crystal  symmetry  system  functional  remark  result  observed
KYFeCl6  #149  -  PET-OMat-S (machine-learned potential)  -  bulk modulus B 16 GPa  -
ordered Al0.5Ga0.5N  #156  under uniaxial strain of -1.2% in the [11-20] direction  HSE  -  calculated smallest direct gap 3.774 eV; directional harmonic mean hole mass ⟨1/m_h*⟩⁻¹ 0.663 m_e  -
ZnNi3S4  #215  -  SOGGA  -  D(E) averaged from about 0.2 eV below to about 0.2 eV above E_F 0.843 states/eV per atom  -
MgLaNi4  #216  +3% (001) biaxial strain  r²SCAN  -  average volume per atom 15.1 Å³ per atom  -
Hf3S5Te  #156  -  r2SCAN+D3(BJ)  -  average volume per atom 23.5 Å³ per atom  -
Ti5W  #38  -  PET-OMat-S (machine-learned potential)  without LO-TO splitting  ω_max(Γ) 240 cm^-1  -
L12 CoPt3  -  +1% (110) biaxial strain  GGA-PBEsol  -  average volume per atom 14.2 Å³ per atom  unstrained CoPt3 (Pm-3m): volume = 14.06 Å³/atom (diffraction)
GaBP2  #156  -0.8% (11-20) biaxial strain  LDA  -  strain energy E_s 1.431 meV atom⁻¹; half-trace of the in-plane stress tensor (compression negative) -2.005 GPa  -
NbPt3S8  #164  -  PBEsol+DMFT  -  calculated electronic band gap 0.00 eV  -
CaSnO3  R-3  -4.5% biaxial strain in the (0001) plane  PBEsol+D3(BJ)  -  directional harmonic mean hole mass ⟨1/m_h*⟩⁻¹ 2.237 m_e  -
RuPtCoAl3  #99  -1.5% (001) biaxial strain  GGA-PBEsol  -  lattice strain perpendicular to the (001) planes 1.285 %  -
PtVMoS6  Cm  at 2 GPa  mBEEF  -  D(E) averaged from about 0.2 eV below to about 0.2 eV above E_F 0.333 states/eV per atom  -
In5GaP2As4  #99  under an applied pressure of 1.5 GPa  HSE  -  calculated electronic band gap 0.00 eV  -
TlZn2I5  #5  -  LDA  doubtful: it includes the strain energy of another functional's geometry  formation energy from the elements -0.76 eV per atom  -
Ca2LuRuO6  #12  -  HSE  -  formation energy from the elements -2.57 eV per atom  -
W2MoSe4Te2  #156  +1.5% (0001) biaxial strain  r2SCAN+D3(BJ)  -  m_e* 0.43 m_e  -